Formula, Symmetry, Functional, Result, experimental value
orthorhombic BiMg2O2(PO4), Pnma, DFT-HSE06, calculated min. direct gap 5.08 eV; calculated E_gap with SO coupling 4.64 eV; calculated Eg^dir (with SOC) 4.64 eV, -
trigonal NaYGeCl6, P-31c, r²SCAN+rVV10, calculated min. direct gap 4.56 eV, -
monoclinic potassium lead lanthanum bromide (KPb2LaBr8), P2/m, r²SCAN+rVV10, calculated min. direct gap 3.40 eV; calculated E_gap with SO coupling 2.81 eV, -
C5H5ClN2, P21/c, DFT-HSE06, calculated min. direct gap 4.06 eV; calculated E_gap with SO coupling 3.88 eV, -
rhombohedral rubidium europium bromide (Rb4EuBr6), R-3c, DFT-HSE06, calculated min. direct gap 3.07 eV, -
orthorhombic sodium silver manganese fluoride (Na2AgMnF8), Cmmm, DFT-HSE06, calculated min. direct gap 3.04 eV, -
Sb2Te3, P-3m1, DFT-HSE06, calculated min. direct gap 0.56 eV; calculated E_gap with SO coupling 0.13 eV; calculated Eg^dir (with SOC) 0.13 eV, "Sb2Te3 (rhombohedral, R-3m): band gap = 0.3 eV"
rhombohedral thallium calcium tin chloride (Tl2CaSnCl6), R3, DFT-HSE06, calculated min. direct gap 4.01 eV; calculated E_gap with SO coupling 3.86 eV; calculated Eg^dir (with SOC) 3.86 eV, -
tetragonal actinium rhenium oxide (Ac2ReO5), I4/m, DFT-HSE06, calculated min. direct gap 2.23 eV; calculated E_gap with SO coupling 2.06 eV; calculated Eg^dir (with SOC) 2.06 eV, -
monoclinic calcium tin selenide (Ca5SnSe6), C2/m, DFT-HSE06, calculated min. direct gap 2.89 eV; calculated E_gap with SO coupling 2.53 eV; calculated Eg^dir (with SOC) 2.87 eV, -
trigonal barium iron aluminum fluoride (Ba2Fe2AlF11), P3_2, DFT-HSE06, calculated min. direct gap 4.00 eV, -
Rb3Na2RhF9, P-3m1, DFT-r2SCAN, calculated min. direct gap 0.24 eV, -
orthorhombic thallium manganese scandium telluride (TlMnScTe3), Cmcm, DFT-HSE06, calculated min. direct gap 1.75 eV; calculated E_gap with SO coupling 1.53 eV, -
monoclinic potassium lithium beryllium chloride (KLiBeCl4), P2_1/m, DFT-HSE06, calculated min. direct gap 6.64 eV; calculated E_gap with SO coupling 6.64 eV, -
monoclinic Nb2SiTe4, P2_1/c, DFT-HSE06, calculated min. direct gap 0.59 eV; calculated E_gap with SO coupling 0.35 eV; calculated Eg^dir (with SOC) 0.57 eV, "Nb2SiTe4 (monoclinic layered, P21/c): band gap = 0.3 eV (single crystal, 77 K, ARPES)"
Cs2H2Te, C2/c, DFT-HSE06, calculated min. direct gap 3.75 eV; calculated E_gap with SO coupling 3.37 eV; calculated Eg^dir (with SOC) 3.59 eV, -
triclinic RbAg2TeCl8, P-1, DFT-HSE06, calculated min. direct gap 0.24 eV; calculated E_gap with SO coupling 0.25 eV, -
monoclinic CdZnTeSe, Cc, DFT-HSE06, calculated min. direct gap 1.77 eV; calculated E_gap with SO coupling 1.58 eV; calculated Eg^dir (with SOC) 1.58 eV, -
rhombohedral potassium thallium rhodium bromide (K2TlRhBr6), R-3, DFT-HSE06, calculated min. direct gap 2.33 eV; calculated E_gap with SO coupling 2.18 eV; calculated Eg^dir (with SOC) 2.23 eV, -
monoclinic lithium calcium scandium selenide (LiCa2ScSe4), P2/m, DFT-HSE06, calculated min. direct gap 1.81 eV; calculated E_gap with SO coupling 1.67 eV; calculated Eg^dir (with SOC) 1.67 eV, -
orthorhombic magnesium vanadium oxide (MgVO3), Cmcm, GW (G0W0@r²SCAN), calculated min. direct gap 3.59 eV; calculated E_gap with SO coupling 3.59 eV; Z factor at the valence band edge 0.70; quasiparticle renormalization factor Z at the CBM 0.72, -
K2ThO3, C2/m, DFT-r2SCAN, calculated min. direct gap 4.36 eV; calculated E_gap with SO coupling 4.18 eV, -
monoclinic sodium zinc tin oxide (Na2ZnSnO4), P2/m, DFT-HSE06, calculated min. direct gap 3.41 eV; calculated E_gap with SO coupling 3.38 eV; calculated Eg^dir (with SOC) 3.41 eV, -
orthorhombic potassium sodium indium phosphide (K2NaInP2), Ibam, DFT-HSE06, calculated min. direct gap 1.90 eV; calculated E_gap with SO coupling 1.90 eV, -
monoclinic NaCu(SO4)F, C2/c, DFT-HSE06, calculated min. direct gap 4.39 eV, -
C32H30S2, P-1, DFT-HSE06, calculated min. direct gap 2.84 eV; calculated E_gap with SO coupling 2.82 eV, -
rhombohedral RbLiB2Cl8, R-3, DFT-HSE06, calculated min. direct gap 7.66 eV; calculated E_gap with SO coupling 7.63 eV, -
tetragonal MgCdGe2P4, I-4, GW (G0W0@r²SCAN), calculated min. direct gap 2.29 eV; Z factor at the valence band edge 0.76; quasiparticle renormalization factor Z at the CBM 0.79; calculated E_gap with SO coupling 2.24 eV; calculated Eg^dir (with SOC) 2.28 eV, -
C2H9GaN2, Cc, r²SCAN+rVV10, calculated min. direct gap 4.27 eV, -
monoclinic cesium thorium selenide (Cs4ThSe4), C2/m, r²SCAN+rVV10, calculated min. direct gap 2.45 eV; calculated E_gap with SO coupling 2.18 eV, -
rhombohedral Rb2Cd(CO3)2, R-3m, DFT-HSE06, calculated min. direct gap 4.67 eV; calculated E_gap with SO coupling 4.67 eV, -
rhombohedral Sr2La2CoW2O12, R-3m, DFT-HSE06, calculated min. direct gap 3.15 eV; calculated E_gap with SO coupling 2.90 eV, -